According to r2SCAN meta-GGA, cadmium thioindate in #121 (sheared by +4.5% between the [001] and [100] axes) (remark: without LO-TO splitting) has a highest zone-center phonon of 326 cm-1. In experiments on unstrained CdIn2S4 (spinel, Fd-3m), the highest zone-centre phonon is 374 cm⁻¹ (76 K, A1g, Raman).

At the HSE06 hybrid DFT level, Ca4Sn2Te3Se3 in #12 shows a calculated band gap of 1.82 eV.

According to r2SCAN meta-GGA, SrZrCo2 in #123 has a magnetic moment of 0.36 μB/atom.

According to MS2, AgCo2Al3 in P4/mmm has a calculated band gap of 0.00 eV.

At the HISS level, Na2CuAsSe4 in #121 shows a volume of 26.7 Å³/atom.

At the r2SCAN+rVV10 level, Cs2Ge2BrCl5 in #8 shows a volume of 30.5 Å³/atom.

At the DFT (PBEsol) level, Mg3Sn3S2Se4 in P-3m1 shows a calculated band gap of 0.00 eV.

According to DFT (PBEsol), Sc8Zr2LiZn in #139 has a lowest optical phonon at the zone centre (negative if imaginary) of 73.73 cm⁻¹.

According to r2SCAN+rVV10, tungsten dioxydichloride in #26 has a volume of 23.5 Å³/atom.

At the WC level, Ca3SbBr3 in #221 shows a hole mass (harmonic mean over directions) of 0.325 m_e.

According to DFT (PBEsol), Zn4Hg2Se2TeS3 in #5 has a bulk modulus of 62 GPa.

At the SevenNet-0 (machine-learned potential) level, ZnHfO3 in R-3 shows a shear modulus (Hill average) of 32.78 GPa, a Young's modulus (Hill average) of 91.87 GPa, an elastic constant C11 of 264.8 GPa, an elastic constant C12 of 149.3 GPa, an elastic constant C13 of 100.4 GPa and an elastic constant C33 of 200.2 GPa.

At the HSE06+D3 level, 1T-platinum disulphide in #164 (biaxial ε_∥ = +1.5%, (10-10) plane) shows a volume of 19.1 Å³/atom. In experiments on unstrained PtS2 (P-3m1), the volume is 18.26 Å³/atom (diffraction).

According to DFT (PBEsol), ScInSe2 in R-3m has a formation energy of -1.18 eV/atom.

According to r2SCAN meta-GGA, HgMnSSe in #8 (remark: not the ground state) has a magnetic moment of 1.25 μB/atom.

At the r2SCAN meta-GGA level, Cd2Ge2As3P in C2 shows an electron effective mass of 0.04 m_e.